{"compound": "RbBa2TaO5", "space_group": "Immm", "system": "+1.6% biaxial strain in the (010) plane, other dimensions held", "method": "HSE06", "calculated VBM–CBM gap [eV]": 4.6}
{"compound": "Sn2CGe", "space_group": "P63mc", "system": "biaxially strained by -2.4% in the (10-10) plane", "method": "LDA+SOC", "calculated VBM–CBM gap [eV]": 0.0}
{"compound": "CdZnSSe", "space_group": "P3m1", "method": "r²SCAN", "calculated VBM–CBM gap [eV]": 1.7, "measured": "Cd0.5Zn0.5S0.5Se0.5 (wurtzite, P63mc): band gap = 2.45 eV (film, 300 K, optical transmission)"}
{"compound": "CdPb3S3Se", "space_group": "R3m", "method": "WC", "calculated VBM–CBM gap [eV]": 0.8}